Crystal	Space group	System	Method	Remark	Result	experimental value
cubic Ni$_{3}$Sb	Pm$\bar{3}$m	-	r2SCAN	-	density 9.829 g/cm³; mean distance to the nearest neighbour 2.611 Å; lattice constant a 3.692 Å; mean distance from the Sb site to its 12 nearest neighbours 2.611 Å	-
Y4LaAl5	P4/mmm	-	PBEsol	-	energy of formation -0.4 eV/atom	-
tetragonal InCd$_{2}$Pt	P4/mmm	-	PBEsol	-	density 11.95 g/cm³; mean distance to the nearest neighbour 2.919 Å; lattice constant a 4.129 Å; lattice constant c 4.358 Å; mean distance from the Cd site to its 12 nearest neighbours 2.974 Å	-
tetragonal AlLa$_{4}$Mg	P4/mmm	-	HSE06	doubtful	density of states within about 0.2 eV of the Fermi level 0.982 states/eV per atom	-
monoclinic AlSr$_{2}$GeP	P2$_{1}$/m	-	PBEsol	-	theoretical band gap 0.0 eV	-
MgPtP	P-6m2	on the lattice of MgNiP	PBEsol	-	density of states within about 0.2 eV of the Fermi level 0.288 states/eV per atom; mean Fermi velocity 9.730 10⁵ m/s; Drude plasma energy (mean over directions) 7.315 eV; Drude plasma energy (in the basal plane) 8.220 eV; Drude plasma energy (along c) 5.038 eV; resistivity times mean free path, ρλ (mean over directions) 9.795 10⁻¹⁶ Ω m²	-
tetragonal ordered AlAs$_{0.6}$Sb$_{0.4}$	I$\bar{4}$m2	-	revPBE0	-	theoretical band gap 2.3 eV	-
monoclinic Zn$_{4}$CuPt	C2/m	-	vdW-DF-cx	-	theoretical band gap 0.0 eV	-
cubic FeLaF$_{6}$	Fm$\bar{3}$m	+1.6% biaxial strain in the (110) plane	PBEsol+DMFT	-	largest lasting moment of a d shell in the paramagnet 4.813 μB; largest instantaneous moment of a d shell 4.831 μB	-
Sn2SiC	P3m1	+1% uniaxial strain along [0001]	HSE06	-	density of states within about 0.2 eV of the Fermi level 0.091 states/eV per atom; energy relative to the unstrained cell 1.243 meV/atom; uniaxial stress, positive in tension 1.907 GPa	-
trigonal ordered ReSSe$_{0.5}$Te$_{0.5}$	P3m1	-	rVV10	-	bulk modulus 52 GPa	-
L12 AgPt$_{3}$	Pm$\bar{3}$m	-	r²SCAN+SOC	-	density of states within about 0.2 eV of the Fermi level 0.933 states/eV per atom	-
SnSi3	P-4m2	at 0.5 GPa	r2SCAN	-	lowest optical phonon at the zone centre (negative if imaginary) 106.7 cm⁻¹	-
monoclinic strontium indate	P2$_{1}$	-	HSE06	-	volume 15 Å³/atom	SrIn2O4 (Pnma): volume 13.10 Å³/atom (diffraction)
cubic calcium metasilicate perovskite	Pm$\bar{3}$m	+4.5% biaxial strain in the (110) plane, other dimensions held	LDA	without LO-TO splitting	top optical phonon 676 cm-1	-
tetragonal ditungsten boride	I4/mcm	+0.75% biaxial strain in the (110) plane	OFR2	-	theoretical band gap 0.0 eV	unstrained W2B (I4/mcm): band gap 0 eV (a metal, no gap)
cubic BNbO$_{4}$	F$\bar{4}$3m	-	r2SCAN	-	energy of formation -2.6 eV/atom	-
SrCdSn2O6	R3	-	r²SCAN+D3(BJ)	doubtful: it includes the strain energy of another functional's geometry	energy of formation -2.1 eV/atom	-
4H-elemental silver	P6$_{3}$/mmc	-	HISS	-	volume 18 Å³/atom	volume 18.04 Å³/atom (diffraction)
monoclinic ordered Mg$_{0.5}$Cd$_{0.5}$S$_{0.25}$Te$_{0.75}$	Cm	at 1.5 GPa	TM	-	volume 30 Å³/atom	-
triclinic ordered Sn$_{0.25}$Ge$_{0.75}$O	P1	-	HSE06	doubtful: it includes the strain energy of another functional's geometry	energy of mixing from GeO and SnO in the Pca21 structure -7.657 meV/atom	-
orthorhombic GaFe$_{5}$	Cmmm	+1.6% biaxial strain in the (001) plane, other dimensions held	r2SCAN	-	mean distance to the nearest neighbour 2.512 Å; shortest distance from Ga to its first shell of neighbours 2.538 Å; longest distance from Ga to its first shell of neighbours 3.066 Å	-
orthorhombic BeCdSSe	Pmn2$_{1}$	+0.8% biaxial strain in the (001) plane	r2SCAN	-	volume 21 Å³/atom	-
CdCu₂S₄Ti	I4̄2m	-1.5% [100] uniaxial strain	PBEsol	-	lowest optical phonon at the zone centre (negative if imaginary) 57.22 cm⁻¹	-
tetragonal Cu$_{2}$SrSe$_{2}$	I4/mmm	-	r2SCAN	doubtful	mean electron mass 0.15 m_e	-
BaMg2Au	Cmcm	-	HSE06	-	bulk modulus 29 GPa	-
rhombohedral BAl$_{3}$Sb$_{4}$	R3m	at 1.5 GPa	r2SCAN	-	change in volume -2.347 %	-
CB4Cl6O	R3m	-	r²SCAN+D3(BJ)-ATM	-	volume 22 Å³/atom	volume 22.69 Å³/atom (292 K, diffraction)
SrPdTe	F-43m	-	MS1	-	energy of formation -1.0 eV/atom	-
tetragonal RbHI$_{2}$	I4/mcm	-	r²SCAN+D3(BJ)-ATM	-	volume 37 Å³/atom	-
rhombohedral KO$_{3}$At	R3c	-	optB88-vdW	doubtful: it includes the strain energy of another functional's geometry	energy of formation -1.2 eV/atom	-
orthorhombic Cr$_{3}$Ti	Immm	-	revTPSS	-	density of states within about 0.2 eV of the Fermi level 0.829 states/eV per atom; mean Fermi velocity 3.458 10⁵ m/s	-